Formula; Space group; System; observed; Functional; Result
Ca2FeNbO6; P4/mmm; -; -; PBEsol; ΔHf -2.58 eV/atom
monoclinic InBAl2Sb4; Pm, No. 6; -; -; LDA; average Sb-site bond length (first coordination sphere) 2.541 Å
rhombohedral LaAgO2; R-3m, No. 166; +1% uniaxial strain along [0001]; -; HSE06@PBE; calculated Eg^dir 4.514 eV
orthorhombic KScTi2O6; Amm2, No. 38; -; -; PBE; electron effective mass m* 5.00 mₑ
rhombohedral KVTe2; R3m, No. 160; -; -; SevenNet-0 (machine-learned potential); ΔHf -0.66 eV/atom
Au2Ga2SeTe3; Pmm2; at 4.5 GPa; -; PBEsol; calculated bandgap energy 0.00 eV
alpha-magnesium sulfate; -; -0.75% uniaxial strain along [010]; unstrained MgSO4 (Cmcm): volume 11.03 Å³/atom (300 K, diffraction); PET-MAD-S 1.6 (machine-learned potential); atomic volume 11.0 Å³/atom
rhombohedral PtNi2Cu4; R3m, No. 160; -1% uniaxial strain along [0001]; -; PBE; "DOS near EF (about ±0.2 eV) 0.672 states/eV per atom; strain energy 0.999 meV atom⁻¹; uniaxial normal stress (compression negative) -2.423 GPa"